Calculated properties

At the PET-MAD-S 1.6 (machine-learned potential) level, HfTi3Si8 (C222) (+1% biaxial strain in the (001) plane) shows a total energy per atom referenced to zero strain of 2.682 meV per atom and a mean in-plane stress σ$_{∥}$ (positive = tensile) of 2.947 GPa.
At the HSE06 hybrid DFT level, Zr$_{2}$Br$_{3}$Cl$_{5}$ (P1, No. 1) (under biaxial strain of -1% in the (001) plane) shows a calculated minimum vertical band gap of 4.230 eV.
According to DFT (PBE), V$_{2}$Co$_{6}$P$_{3}$ (Pmmn, No. 59) has a net spin moment of 0.00 μ_B/atom.
At the r2SCAN meta-GGA level, Hg$_{2}$SSe (P3m1, No. 156) shows an atomic volume of 27.9 Å^3/atom.
According to PBE+D3(BJ), Sn$_{2}$S$_{3}$Se (P2$_{1}$/m, No. 11) (under biaxial strain of -0.75% in the (001) plane) has a distance from Se to its farthest first-shell neighbor of 2.697 Å and a perpendicular strain ε$_{⊥}$ along the (001) normal of 0.702 %.
At the DFT (PBE) level, BaCaIr$_{2}$O$_{6}$ (P4/mmm, No. 123) (external pressure of 3 GPa) shows an a of 5.739 Å, a unit cell dimension c of 3.858 Å, a ρ$_{calc}$ of 8.595 g cm⁻³, a mean distance to the closest neighbouring atom of 2.139 Å and an average nearest-neighbor distance at the 6-coordinate Ir site of 2.006 Å.
At the DFT (PBE) level, Fe$_{4}$Co$_{3}$ (R3, No. 146) (external pressure of 10 GPa) shows an atomic volume of 10.9 Å^3/atom.
According to LAK, a two-dimensional crystal of Mo$_{2}$SSe$_{3}$ has a calculated minimum vertical band gap of 1.772 eV.
At the PET-MAD-S 1.6 (machine-learned potential) level, Cd2SSe (R-3m) shows an atomic volume of 21.5 Å^3/atom.
According to DFT (PBE), WMo$_{7}$ (P2/m, No. 10) (under biaxial strain of -0.8% in the (100) plane) has an a of 2.764 Å, a unit cell dimension b of 8.881 Å, a unit cell dimension c of 5.205 Å, a ρ$_{calc}$ of 11.29 g cm⁻³, a mean distance to the closest neighbouring atom of 2.720 Å and a distance from molybdenum to the closest atom in its first coordination shell of 2.718 Å.
At the rVV10 level, GeSb$_{2}$S$_{2}$Te$_{2}$ (R3m, No. 160) (under biaxial strain of +2% in the (0001) plane) shows a frequency of the lowest Γ-point optical mode (negative values denote imaginary frequencies) of 34.73 cm-1.
According to DFT (PBE), YAlN$_{2}$ (R3m, No. 160) has a m$_{h}$* (harmonic average over directions) of 2.426 m_e, an arithmetic mean of the Voigt and Reuss shear moduli of 22.83 GPa, a Hill Young's modulus E$_{H}$ of 64.68 GPa, an elastic constant C$_{11}$ of 197.4 GPa and an elastic constant C$_{12}$ of 80.49 GPa.
According to DFT (PBE), rock-salt HfN (Fm-3m) has a ρ$_{calc}$ of 13.62 g cm⁻³, a mean distance to the closest neighbouring atom of 2.272 Å, an a of 4.544 Å and an average nearest-neighbor distance at the 6-coordinate Hf site of 2.272 Å. Experimentally, it has a density of 14 g/cm³ and a = 4.512 Å (cubic, 298 K, X-ray diffraction).
At the optB88-vdW level, ReMoSe$_{4}$ (P-3m1, No. 164) (constrained to the SnMoSe$_{4}$ lattice) shows a calculated electronic band gap of 0.00 eV.
At the r2SCAN+D3(BJ) level, Na3AsS4 (I-43m) shows an atomic volume of 21.1 Å^3/atom.
At the DFT (PBE) level, K$_{6}$IrCrF$_{12}$ (R-3m, No. 166) (external pressure of 4 GPa) shows a highest spin moment of any atom of 2.795 μ_B.
According to r2SCAN meta-GGA, InAlNSb (Cm) has a density of states N(E) averaged over approximately E$_{F}$ ± 0.2 eV of 0.236 states/eV per atom.
According to DFT (PBEsol), WSn$_{4}$S$_{10}$ (P-3m1, No. 164) has a density of states N(E) averaged over approximately E$_{F}$ ± 0.4 eV of 0.183 states/eV per atom.
According to HSE06 hybrid DFT, CO2 (P6222) (at 6 GPa) has a calculated minimum vertical band gap of 8.790 eV.
At the DFT (PBEsol) level, 2H-BaMnO3 (P63/mmc) (+2% biaxial strain in the (10-10) plane) (remark: not the ground state) shows a net spin moment of 0.60 μ_B/atom.
At the DFT (PBE) level, MgY$_{4}$ScRh$_{2}$ (R-3m, No. 166) shows a density of states N(E) averaged over approximately E$_{F}$ ± 0.2 eV of 0.914 states/eV per atom.
According to DFT (PBE), InGa$_{4}$P$_{5}$ (Imm2, No. 44) (uniaxial strain ε = +4.5% along [100]) has a m$_{h}$* (harmonic average over directions) of 0.174 m_e, a total energy per atom referenced to zero strain of 14.57 meV per atom and a uniaxial stress σ (positive in tension) of 4.725 GPa.
At the DFT-LDA level, zinc-blende gallium monoarsenide (F-43m, No. 216) (remark: without LO-TO splitting) shows a highest phonon wavenumber at q = 0 (without LO–TO splitting) of 272 cm-1. Measurements on it find a highest zone-centre phonon of 268.2 cm⁻¹ (far-infrared ellipsometry).
According to DFT (PBE), ZrSiC$_{2}$ (P3m1, No. 156) (remark: without LO-TO splitting) has a highest phonon wavenumber at q = 0 (without LO–TO splitting) of 828 cm-1.